First-principles data

At the PBEsol level, InY₅ (No. 123) shows a volume of 29 Å³/atom. At the r²SCAN level, Ge₂V₂Y (No. 139) shows a calculated band gap of 0.0 eV. According to BLYP, IIrO₆Sr (No. 149) has a shear modulus (Hill average) of 36.76 GPa, a Young's modulus (Hill average) of 94.49 GPa, an elastic constant C11 of 161.2 GPa, an elastic constant C12 of 72.24 GPa and an elastic constant C13 of 42.43 GPa. According to PBEsol, BaBiCaGe (No. 47) has a volume of 30 Å³/atom. At the r²SCAN+D3(BJ) level, ordered Ba₀.₅Sr₀.₅CaOSe (No. 156) shows a static dielectric constant of 9. At the HISS level, Au₂PRbSe₄ (No. 23) (at 1.5 GPa) (remark: without LO-TO splitting) shows a highest zone-center phonon frequency of 467 cm-1. At the HSE06 level, Ba₂La₄O₉Sr (No. 146) (remark: doubtful: it includes the strain energy of another functional's geometry) shows an energy of mixing from Ba3La4O9 and Sr3La4O9 in the R3 structure of -0.923 meV/atom. According to r²SCAN+rVV10, Bi₂SSn₂Te₄ (No. 160) (remark: without LO-TO splitting) has a highest zone-center phonon frequency of 201 cm-1. At the r²SCAN+D3(BJ) level, VSTe (P3m1) (on the lattice of SnSTe) (remark: without LO-TO splitting) shows a highest zone-center phonon frequency of 248 cm-1. According to HSE06, SiC (P3m1) (+1.5% biaxial strain in the (11-20) plane) has a volume of 11 Å³/atom. Measurements on unstrained SiC (R3m) find a volume of 10.34 Å³/atom (diffraction). At the r²SCAN level, AlCuTi₂ (No. 123) (on the lattice of Ti2AlAg) shows a density of states within about 0.2 eV of the Fermi level of 0.586 states/eV per atom, a mean Fermi velocity of 4.093 10⁵ m/s, a spin polarisation near the Fermi level of 19.35 % and a largest spin moment on one atom of 0.837 μB. According to SCAN+rVV10, CaGaPt₂Sr (No. 44) has a density of states within about 0.2 eV of the Fermi level of 0.357 states/eV per atom. According to PBEsol, InScB2N4 (I-42m) has a calculated band gap of 2.1 eV. According to PBEsol, Hf3ZrN4 (P4/mmm) has a phonon-limited resistivity at 300 K of 12 μΩ cm. According to HSE06, H₃Na₂Rb (No. 71) (-0.75% uniaxial strain along [001]) (remark: without LO-TO splitting) has a highest zone-center phonon frequency of 915 cm-1. According to PET-OMat-S (machine-learned potential), CaGaPt₂Si (No. 107) has an elastic constant C11 of 132.4 GPa, an elastic constant C12 of 55.39 GPa, an elastic constant C13 of 97.13 GPa, an elastic constant C33 of 161.5 GPa and an elastic constant C44 of 50.54 GPa.